Simulation summary

Task: estimate the HSE06+D3 result for monoclinic Tl2Hg3Te4 in C2/c.
Answer: formation enthalpy -0.24 eV atom⁻¹

Q: What does revPBE give for orthorhombic LiInS2?
A: The formation enthalpy is -0.92 eV atom⁻¹.

Task: estimate the PBE+D3 result for greenockite (CdS).
Answer: ε_∞ 6.02
In experiments on it, the electronic permittivity is 5.23.

Q: What does PBE+U give for monoclinic ZnWO4 (remark: of the electrons alone, at long wavelengths)?
A: The refraction index is 2.26 and the double refraction is 0.176.
Experimentally, it has a refractive index of 2.19 (single crystal, at 633 nm).

Q: What does rev-vdW-DF2 give for A15 Nb3Ge?
A: The formation enthalpy is -0.28 eV atom⁻¹.

Q: What does vdW-DF3-opt2 give for trigonal Cu3Mg(OH)6Cl2 in P-3m1?
A: The formation enthalpy is -1.14 eV atom⁻¹.

Task: estimate the PBEsol-1/2 result for Cu2MgSiS4 in Pmn21 (on the r2SCAN structure).
Answer: calculated E_g^dir 3.05 eV
In experiments on it, the band gap is 3.2 eV (powder, UV/Vis/NIR diffuse reflectance).

Q: What does r2SCAN+rVV10 give for FeAl2O4 in Fd-3m?
A: The aggregate shear modulus is 82.8 GPa, the aggregate Young's modulus is 220 GPa, the polycrystalline Poisson's ratio ν is 0.327, the C11 is 279 GPa, the C12 is 178 GPa and the C13 is 178 GPa.
Experimentally, it has a shear modulus of 84.5 GPa (hercynite, spinel, single crystal, 298 K), a Poisson's ratio of 0.324 (spinel, 298 K, Hill average from single-crystal constants, ultrasonic pulse), a C11 of 266 GPa (hercynite, spinel, single crystal, 298 K) and a C12 of 182.5 GPa (hercynite, spinel, single crystal, 298 K).